Computed values

r2SCAN meta-GGA gives La3In2 (space group Immm) (-1.2% biaxial strain in the (010) plane) a cell length a of 5.264 Å, a b lattice parameter of 7.507 Å, a length of lattice vector c of 8.028 Å, a density ρ of 6.767 g/cc, an average distance from each atom to its closest neighbor of 3.134 Å and a min. In–1NN distance of 2.965 Å.
r2SCAN meta-GGA gives GeSi6C (space group P3m1, No. 156) a cell length a of 3.674 Å, a length of lattice vector c of 12.30 Å, a density ρ of 2.923 g/cc, an average distance from each atom to its closest neighbor of 2.216 Å, a min. Si–1NN distance of 2.189 Å and a distance from silicon to the furthest atom in its first coordination sphere of 2.362 Å.
r2SCAN meta-GGA predicts that Au2SbAsS4 (space group P1) (-3% biaxial strain in the (010) plane) has a cell length a of 5.500 Å, a b lattice parameter of 6.529 Å, a length of lattice vector c of 6.302 Å, a density ρ of 5.849 g/cc, an average distance from each atom to its closest neighbor of 2.306 Å and a min. S–1NN distance of 2.274 Å.
r2SCAN meta-GGA gives Al2BP3 (space group P3m1, No. 156) (under 6 GPa pressure) a cell length a of 3.579 Å, a length of lattice vector c of 9.008 Å, a density ρ of 2.621 g/cc, an average distance from each atom to its closest neighbor of 2.139 Å, a min. P–1NN distance of 1.950 Å and a distance from phosphorus to the furthest atom in its first coordination sphere of 2.325 Å.
DFT (PBEsol) gives AgF2 (space group P21/c) a cell length a of 3.623 Å, a b lattice parameter of 5.107 Å, a length of lattice vector c of 5.842 Å, a density ρ of 5.399 g/cc, an average distance from each atom to its closest neighbor of 2.074 Å and an angle β between the conventional lattice vectors a and c of 123.9 °. In the lab, AgF2 (orthorhombic, Pbca) shows a density of 5.942 g/cm³.
r2SCAN meta-GGA predicts that CdRhNiPb (space group F-43m) has a cell length a of 6.431 Å, a density ρ of 12.02 g/cc and an average distance from each atom to its closest neighbor of 2.785 Å.
HSE06 hybrid DFT predicts that BiCaO2I (space group Cmcm, No. 63) has a cell length a of 5.740 Å, a b lattice parameter of 13.43 Å, a length of lattice vector c of 5.645 Å, a density ρ of 6.226 g/cc, an average distance from each atom to its closest neighbor of 2.509 Å and an average distance from Ca to its 4 nearest neighbors of 2.333 Å.
HSE06 hybrid DFT predicts that Al3GaBAs5 (space group R3m, No. 160) has a cell length a of 3.897 Å, a length of lattice vector c of 48.16 Å, a density ρ of 4.215 g/cc, an average distance from each atom to its closest neighbor of 2.340 Å, a min. As–1NN distance of 2.074 Å and a distance from arsenic to the furthest atom in its first coordination sphere of 2.469 Å.
r2SCAN meta-GGA predicts that Mg3NSb (space group Pm-3m, No. 221) (under 5 GPa pressure) has a cell length a of 4.266 Å, a density ρ of 4.462 g/cc, an average distance from each atom to its closest neighbor of 2.310 Å, a min. N–1NN distance of 2.133 Å, a distance from nitrogen to the furthest atom in its first coordination sphere of 2.133 Å and a change in cell volume of -5.016 %.
r2SCAN meta-GGA predicts that Ga2Zn2MgBa (space group P-3m1, No. 164) has a cell length a of 4.402 Å, a length of lattice vector c of 7.908 Å, a density ρ of 5.405 g/cc and an average distance from each atom to its closest neighbor of 2.763 Å.
DFT (PBEsol) predicts that WO3 (space group P-421m, No. 113) (biaxial ε_∥ = +0.75%, (001) plane) has a cell length a of 7.632 Å, a length of lattice vector c of 3.834 Å, a density ρ of 6.896 g/cc, an average distance from each atom to its closest neighbor of 1.798 Å, a min. W–1NN distance of 1.792 Å and a distance from tungsten to the furthest atom in its first coordination sphere of 2.059 Å. Experiment gives unstrained WO3 (P21/c) a density of 7.3 g/cm³.
r2SCAN meta-GGA predicts that LiBaF3 (space group Pm-3m) has a cell length a of 3.975 Å, a density ρ of 5.322 g/cc and an average distance from each atom to its closest neighbor of 2.152 Å. As measured, it has a = 3.992 Å (cubic inverse perovskite, powder, diffraction) and a density of 5.2 g/cm³.